Simulation summary

| Compound | Symmetry | System | Theory | Remark | Result |
|---|---|---|---|---|---|
| AlCrO3 | R-3 | - | DFT (r2SCAN) | - | elastic shear modulus 140 GPa; Young's modulus (Y) 353 GPa |
| Ca10NiCr9O40 | I-4m2 | - | r2SCAN+U | - | ρ_calc 3.18 g/cm^3; energy relative to competing phases 58 meV/atom |
| Ba23HgSb8B8O24 | P3m1, No. 156 | - | HSEsol | - | calculated bandgap energy 1.28 eV |
| Hf5N6(0001) surface | P-3m1, No. 164 | - | PET-MAD, on structures that it relaxed and DFT didn't | on (0001), with the saddle 0.21 eV below the gas | H2O dissociation barrier starting from the gas-phase molecule, with energies and relaxed structures from a machine-learned interatomic potential 0.00 eV |
| Sn12Ge11TeO48 | P2/m, No. 10 | - | r2SCAN, without spin-orbit coupling, averaged at 300 K, over all directions | - | direction-averaged hole mass 2.76 m₀ |
| Y2Ba3O6 | I4/mmm, No. 139 | - | DFT (r2SCAN) | - | atomic volume 18.7 Å³ per atom |
| InCdHgLiS4 | P-1, No. 2 | - | HSE06+D3 | - | E_f -0.72 eV atom⁻¹ |
| HgSi2O4 | F-43m | (210) surface | DFT (r2SCAN) | perhaps lowered by a distortion | surface energy σ 1.18 J/m² |
| La4Al6O15 | C2/c | - | an estimate of Ce³⁺'s light (PBEsol ΔSCF and a learned potential's force constants) | - | estimated Stokes shift of the Ce³⁺ emission 0.31 eV; est. emission FWHM per band (Ce³⁺ doublet, 300 K) 227 meV |
| RbNb3O7(O2) | C2/m | (100) surface | DFT (r2SCAN) | - | ionization energy (IE) calculated with a semilocal XC functional 4.57 eV; electron affinity Eea calculated with a semilocal XC functional 2.15 eV |
| Cu3Ir | Pmmn, No. 59 | - | DFT (r2SCAN) | - | E_f 0.06 eV atom⁻¹ |
| Zr2AlN | P63/mmc | - | DFT (r2SCAN) | - | bulk elastic modulus 151 GPa |
| Hf4NbC4N | C2/m | dilute Cu solute | DFT (r2SCAN) | - | solution enthalpy ΔH_sol of copper 2.88 eV; enthalpy of dissolution per Cu atom at saturation 2.88 eV; relaxation volume of the Cu solute -0.2 Å3; solution enthalpy difference (at saturation minus from the element) 0.00 eV |
| CuBaGeO | P4/nmm, No. 129 | - | r2SCAN+rVV10 | - | E_f -1.39 eV atom⁻¹ |
| AlPtCa(112) surface | Pnma, No. 62 | - | DFT (r2SCAN) | - | surface energy σ 1.05 J/m² |
| SnZnMgO4 | P4122, No. 91 | - | DFT (r2SCAN) | - | ρ_calc 5.64 g/cm^3; energy relative to competing phases -16 meV/atom; energy of cohesion 4.68 eV atom⁻¹ |